First-principles data

## 6H-Ba$_4$Ta$_2$O$_9$ (space group P6$_3$/m)
optPBE-vdW results
remark: doubtful: it includes the strain energy of another functional's geometry
ΔH$_f$: -3.22 eV/atom

## ScInS2 (space group R3m)
HSE06 results
calculated E$_g$ (direct): 2.002 eV

## MgZn$_3$Te$_4$ (space group R3m)
r²SCAN+rVV10 results
calculated band gap: 1.87 eV
experimental value: MgZn3Te4 (alloy, F-43m): band gap = 2.4 eV (UV-vis-NIR transmittance)

## ScAu$_2$Sb (space group I4/mmm)
mBEEF results
D(E) averaged from about 0.2 eV below to about 0.2 eV above E$_F$: 0.383 states/eV per atom
average band velocity magnitude at E$_F$: 7.721 10⁵ m/s

## BiSbSTe$_2$ (space group Cm), +2% uniaxial strain along [010]
PET-OMAD-S+D3(BJ) (machine-learned potential) results
lowest zone-center optical phonon frequency (negative if imaginary): 32.75 cm-1

## Hf2Ta3Pt (space group R-3m)
PBEsol results
lowest zone-center optical phonon frequency (negative if imaginary): 80.66 cm-1

## Y4ZrNbZn6 (space group C2/m)
r²SCAN results
ΔH$_f$: -0.23 eV/atom

## LaTaO$_4$ (space group Cmc2$_1$)
HSE06 results
volume: 13.7 Å3/atom
experimental value: volume = 13.63 Å³/atom (diffraction)

## NaLaScNbO$_6$ (space group R3)
HSE06 results
elastic Debye temperature θ$_D$: 439.4 K

## Ga$_4$AlPSb$_4$ (space group R3m)
SevenNet-0 (machine-learned potential) results
remark: without LO-TO splitting
maximum zone-center phonon frequency (no LO-TO splitting): 320 cm-1

## CsKCd$_2$As$_2$ (space group C2/m)
HISS results
calculated band gap: 0.76 eV

## Zr$_2$CoAs$_4$ (space group P$\bar{4}$m2)
HSE12s+SOC results
volume: 17.6 Å3/atom

## CaGeTe$_2$ (space group P4/mmm)
PBEsol results
C$_{13}$: 10.72 GPa
C$_{33}$: 123.3 GPa
C$_{44}$: 15.02 GPa
ν$_{VRH}$: 0.252
isotropic aggregate V$_P$: 3.997 km s⁻¹
polycrystalline shear wave velocity: 2.303 km s⁻¹

## ZrVNb$_2$N$_4$ (space group P3m1)
HSE06 results
D(E) averaged from about 0.2 eV below to about 0.2 eV above E$_F$: 0.180 states/eV per atom

## Zr2WSi2 (space group P4/mbm)
HSE12 results
D(E) averaged from about 0.2 eV below to about 0.2 eV above E$_F$: 0.231 states/eV per atom

## AgTl2AlF6 (space group Fm-3m)
MS2 results
calculated E$_g$ (direct): 3.182 eV

## MoNi$_2$P$_2$ (space group P$\bar{3}$m1)
PBEsol results
C$_{44}$: 76.61 GPa
Drude plasma energy ħω_p averaged over directions: 1.502 eV
basal-plane Drude plasma energy ħω_p: 1.471 eV
free-carrier plasma energy in the c direction: 1.562 eV
direction-averaged ρλ: 61.11 10⁻¹⁶ Ω m²
ρ$_{0λ}$ within the basal plane: 56.95 10⁻¹⁶ Ω m²

## ZrVS4 (space group P2/m)
HSE06+D3(BJ) results
maximum atom-resolved spin moment: 1.070 Bohr magnetons

## ZrV2N3 (space group P4/mmm)
PBEsol results
bulk modulus: 272 GPa

## BaEu$_4$Li (space group P4/mmm)
PBEsol results
ρ: 5.446 g/cm3
average nearest-neighbor distance: 3.596 angstrom
a-axis length: 3.915 angstrom
c lattice constant: 14.96 angstrom
Li-site bond length averaged over the 12 nearest neighbours: 3.570 angstrom

## TaSn$_2$ (space group I4/mcm)
AM05 results
ΔH$_f$: -0.05 eV/atom

## IrPtGeSi (space group Pmn21)
PBEsol results
ΔH$_f$: -0.62 eV/atom

## chalcopyrite AgAlSe2 (space group I-42d)
r²SCAN results
bulk modulus: 60 GPa

## Sn2GeSTe2 (space group P3m1), at 8 GPa
r²SCAN results
a-axis length: 4.115 angstrom
c lattice constant: 10.05 angstrom
ρ: 6.729 g/cm3
average nearest-neighbor distance: 2.830 angstrom
minimum distance from S to its nearest neighbors: 2.722 angstrom
distance from sulfur to the furthest atom in its first coordination sphere: 2.787 angstrom